orthorhombic W2Na2O7 (Cmce, #64) / HSE06+D3 (remark: D3 may have made this false) / volume 14.0 Å³ per atom; vs lab value: volume = 14.36 Å³/atom (diffraction)
In2Te3 (Imm2) / r²SCANh / volume 37.1 Å³ per atom; vs lab value: In2Te3 (F-43m): volume = 35.18 Å³/atom (diffraction)
tetragonal IrEuGe3 (I4mm, #107) / r²SCAN / volume 19.7 Å³ per atom
B2 RuTi / rVV10 / volume 14.9 Å³ per atom; vs lab value: volume = 14.47 Å³/atom (diffraction)
cubic SnCsCl3 (Pm-3m, #221) / GGA-PBE / volume 35.7 Å³ per atom; vs lab value: volume = 33.35 Å³/atom (diffraction)
orthorhombic SnMgSrSe4 (Fdd2, #43) / r²SCAN+D3 / volume 28.6 Å³ per atom; vs lab value: volume = 28.47 Å³/atom (293 K, diffraction)
triclinic AgPdI3O9 (P-1, #2) / HSE06+D3 / volume 15.1 Å³ per atom; vs lab value: volume = 15.61 Å³/atom (173 K, diffraction)
rhombohedral MnPSe3 (R-3, #148) / vdW-DF-cx / volume 22.6 Å³ per atom